Calculated properties

GGA-PBEsol gives Mg$_{2}$CdZn$_{2}$O$_{5}$ (R3m, #160) (-3% uniaxial strain along [0001]) a calculated band gap of 0.63 eV. GW (G0W0 from PBE) gives cubic strontium stannate a calculated band gap of 2.49 eV. In the lab, SrSnO3 (perovskite, Pnma) shows an optical gap of 4.06 eV. r²SCAN gives Y$_{2}$C$_{3}$ (yttrium sesquicarbide) (I$\bar{4}$3d, #220) (-1.5% uniaxial strain along [111]) a calculated band gap of 0.00 eV. In experiments on unstrained Y2C3 (I-43d), the band gap is 0 eV (a metal, no gap). r2SCAN+rVV10 predicts that In$_{2}$PAs (R3m, #160) (on the lattice of In2PSb) has a calculated band gap of 0.00 eV. PBE0@PBE gives Na$_{2}$HCl (R$\bar{3}$m, #166) (-2.4% biaxial strain in the (0001) plane, other dimensions held) a calculated band gap of 5.95 eV. r2SCAN+rVV10 gives SrZrGaSb (Amm2, #38) a calculated band gap of 0.00 eV. HSE06 predicts that Y$_{2}$ZnO$_{4}$ (R3m, #160) (-4.5% biaxial strain in the (11-20) plane) has a calculated band gap of 3.76 eV. HSE06@PBE gives In$_{2}$Al$_{5}$PAs$_{6}$ (Cm, #8) a calculated band gap of 1.92 eV.